cubic PbTiO3 (Pm-3m) by vdW-DF => V/N 12.9 Å³ per atom; vs measured: PbTiO3 (P4mm): volume 12.62 Å³/atom (298 K, diffraction)
SnSiS4 (C2, #5) by RPBE => theoretical band-gap energy 1.79 eV
beta-SnSe by PBE (remark: doubtful: it includes the strain energy of another functional's geometry) => formation energy per atom -0.42 eV atom⁻¹; vs measured: formation enthalpy -94.5 kJ/mol (β, 298 K)
Ho3Mn2Te3Se4 (P6_3, #173) by PBE (remark: 4f levels left out) => theoretical E_CBM − E_VBM over the mesh k-points only (may exceed the true E_g, taken as 0 if below 0.1 eV) 0.00 eV
Sn2SrCaHf4O12 (I4/mmm) by MACE-MPA-0 (machine-learned potential) (remark: without LO-TO splitting) => top zone-centre optical mode 799 1/cm
Mn3AlC (Pm-3m) by PBEsol => density of states within about 0.2 eV of the Fermi energy 0.729 states/eV per atom, spin polarization near the Fermi level -37.75 %, maximum site-projected spin moment 1.275 Bohr magnetons; vs measured: ordered moment 1.25 μB (perovskite type, for Mn)
AlN (Fm-3m) by PET-MAD-S 1.6+D3(BJ) (machine-learned potential) => V/N 8.1 Å³ per atom; vs measured: AlN (P63mc): volume 10.43 Å³/atom (diffraction)
TiPtSi2 (Pmn2_1, #31) by PBE => lattice parameter a 4.042 Å, b-axis length 5.657 Å, c 5.112 Å, D_calc 8.497 g/cc, mean nearest-neighbour (NN) spacing 2.563 Å, shortest Ti nearest-neighbour distance 2.631 Å
Ga3AlAs3Sb (P3m1, #156), -2.4% equibiaxial strain in (10-10) by PET-OMat-S (machine-learned potential) => V/N 24.6 Å³ per atom
NiAgIn2 (P2/m, #10) by LDA => formation energy per atom -0.06 eV atom⁻¹
antifluorite Mg2Sn, at 2 GPa by PBEsol => minimum optical phonon frequency ω_min at the Γ point (imaginary modes negative) 208.0 1/cm
TiSiO4 (P2_1/c, #14) by PBE => D_calc 4.166 g/cc, mean nearest-neighbour (NN) spacing 1.811 Å, lattice parameter a 5.262 Å, b-axis length 4.433 Å, c 5.214 Å, β (conventional cell) 113.5 degrees